crystal & space group & method & atomic volume [A^3/atom] & experiment \\
\hline
δ-yttrium(II) hydride & #225 & BLYP & 12.1 & volume = 11.71 Å³/atom (diffraction) \\
Cs2AgBiBr6 & Fm-3m & DFT-PBEsol & 35.0 & - \\